Q: What does DFT (PBEsol) give for Sr2AlO3H (space group I4mm) (+1.5% biaxial strain parallel to (110))?
A: The computed direct gap Eg,dir is 4.351 eV.

Task: estimate the HSE06 hybrid DFT result for InGa2Al3P6 (space group P-4m2) (at 1 GPa).
Answer: computed direct gap Eg,dir 2.316 eV

Q: What does HSE06 hybrid DFT give for Ba2CaO3 (space group C2/c)?
A: The computed direct gap Eg,dir is 4.550 eV.

Task: estimate the DSH result for MgZrO3 (space group R32).
Answer: computed direct gap Eg,dir 6.462 eV

Q: What does HSE06 hybrid DFT give for chalcopyrite cadmium germanium phosphide (space group I-42d) (-3% biaxial strain in (110), no Poisson relaxation)?
A: The computed direct gap Eg,dir is 1.752 eV, the strain energy is 23.85 meV/atom and the mean in-plane stress σ∥ (positive = tensile) is -6.020 GPa.
Experiment gives unstrained CdGeP2 (chalcopyrite, I-42d) a band gap of 1.8 eV (298 K).

Task: estimate the DFT-LDA result for chalcopyrite CuAlS2 (space group I-42d) (+1.5% biaxial strain in the (110) plane) (remark: doubtful: the result may owe much to the strain of another method's geometry).
Answer: computed direct gap Eg,dir 1.548 eV
Experimentally, unstrained CuAlS2 (I-42d) has a band gap of 3.46 eV.

Q: What does HSE06 hybrid DFT give for ScInGa2N4 (space group C2/m) (using the ScInAl2N4 cell parameters)?
A: The computed direct gap Eg,dir is 3.347 eV.

Task: estimate the HSE06+D3 result for Zr3S2Se4 (space group R3) (+2% axial strain along [0001] at fixed cross-section).
Answer: computed direct gap Eg,dir 1.894 eV, strain energy 0.470 meV/atom and uniaxial tensile stress (negative in compression) 0.381 GPa